Simulation summary

| formula | symmetry | measured | method | remark | top optical phonon [cm-1] |
|---|---|---|---|---|---|
| tetragonal SrTiO3 | P4mm, no. 99 | SrTiO3 (cubic perovskite, Pm-3m): highest zone-centre phonon = 546.1 cm⁻¹ (single crystal, 300 K, FTIR reflectivity) | r2SCAN | without LO-TO splitting | 540 |